How well do first-principles methods describe NaTbS2 (R-3m)?

Lattice constant c. Calculations give 19.71 Å with PBEsol. Experiment gives 19.87 Å (α-NaFeO2 type, X-ray diffraction) and 19.919 Å (powder, diffraction).

Lattice constant a. Calculations give 3.953 Å with PBEsol. Measurements give 3.989 Å (α-NaFeO2 type, X-ray diffraction) and 3.994 Å (powder, diffraction).